Simulation summary

Task: estimate the r2SCAN result for the (11-22) surface plane of ScTi2Ru3 in P-3m1, no. 164.
Answer: work function 3.68 eV

Task: estimate the PBEsol result for Ba2TiTaO6 in Fm-3m, no. 225.
Answer: shear modulus 108 GPa and Young's modulus 270 GPa

Task: estimate the r2SCAN+U result for LiCuO2 in C2/m, no. 12 (temperature: 300).
Answer: lattice thermal conductivity in its best direction at 300 K by the Boltzmann equation in r2SCAN+U 33.19 W/(m K), mean lattice thermal conductivity with one isotope of each element at 300 K by the Boltzmann equation in r2SCAN+U 15.71 W/(m K), share of the heat-carrying phonons' scattering that is by four-phonon collisions at 300 K by the Boltzmann equation in r2SCAN+U 15.1 %, free path beyond which half of the heat is carried at 300 K by the Boltzmann equation in r2SCAN+U 16.0 nm, lattice thermal conductivity along a at 300 K by the Boltzmann equation in r2SCAN+U 6.15 W/(m K) and lattice thermal conductivity along b at 300 K by the Boltzmann equation in r2SCAN+U 33.19 W/(m K)

Task: estimate the derived from AMSET without the carriers' screening of phonons (r2SCAN's bands fitted to HSE06's, with spin-orbit coupling), and from the phonons' Boltzmann equation (r2SCAN) result for Ba4ZnGa12Ge4P6 in I-43m, no. 217 (temperature: 600, bands: hse06, carriers: electrons, doping: 19).
Answer: peak figure of merit with electrons at 600 K for the lattice scaled from 300 K 1.17

Q: What does r2SCAN give for Ba3TiO5 in Amm2?
A: The density is 5.96 g/cm³, the energy above competing phases is 21 meV/atom and the cohesive energy is 5.93 eV/atom.

Q: What does HSE06 give for RuBeSi in I4mm, no. 107?
A: The theoretical least direct gap is 1.33 eV.

Q: What does r2SCAN+U give for LiNiCr(PO4)2 in Pmma, no. 51 (temperature: 300) (remark: without scattering by spins)?
A: The lattice thermal conductivity in its best direction at 300 K by the Boltzmann equation in r2SCAN+U is 6.53 W/(m K), the mean lattice thermal conductivity with one isotope of each element at 300 K by the Boltzmann equation in r2SCAN+U is 5.81 W/(m K), the lattice thermal conductivity along a at 300 K by the Boltzmann equation in r2SCAN+U is 5.68 W/(m K), the lattice thermal conductivity along b at 300 K by the Boltzmann equation in r2SCAN+U is 6.53 W/(m K) and the lattice thermal conductivity along c at 300 K by the Boltzmann equation in r2SCAN+U is 5.11 W/(m K).

Q: What does HSE06 give for SrB4S7 in Pmn2_1, no. 31 (temperature: 300)?
A: The lattice thermal conductivity along c at 300 K by the Boltzmann equation in HSE06 is 5.60 W/(m K).

Q: What does r2SCAN+rVV10 give for Sr2ZnAs2 in Ibam?
A: The density is 4.88 g/cm³, the energy above competing phases is -63 meV/atom and the cohesive energy is 3.50 eV/atom.

Task: estimate the r2SCANh result for Rb4Hf4Ge3O16 in Pba2, no. 32.
Answer: magnetic moment 0.00 μB per atom

Measurements on HfSi (Pnma) find a volume of 16.97 Å³/atom (diffraction).
Q: What does HSE06 give for HfSi in F-43m?
A: The volume is 27.9 Å³ per atom.

Task: estimate the DD-RSH-CAM with spin-orbit coupling result for Li2ZnAl2(CN2)5 in C222, no. 21.
Answer: theoretical band gap 6.90 eV